Computed values

GeSi$_2$ [P3m1] was studied in vdW-DF-C09, where its calculated largest gap near E$_F$ equals 0.480 eV and its calculated occupied-unoccupied gap equals 0.480 eV.
Within r2SCAN+SOC, the zirconium monosulfide(10$\bar{1}$0) surface [P6$_3$/mmc] (film 11.6 angstroms in thickness) is found to have an E$_{vac}$ − E$_F$ of 3.60 eV.
SnSe2 [Fd-3m] was studied in PW91, where its calculated bandgap equals 0.35 eV. When SnSe2 (P-3m1) is measured, the band gap is 1.2 eV (300 K, optical absorption).
Within BLYP, K substituting for Ba (KBa) in BaFe$_2$PAs [I4mm] (sublattice concentration 1/5) is found to have a density of states N(E) averaged over approximately E$_F$ ± 0.4 eV of 0.759 states/eV per atom.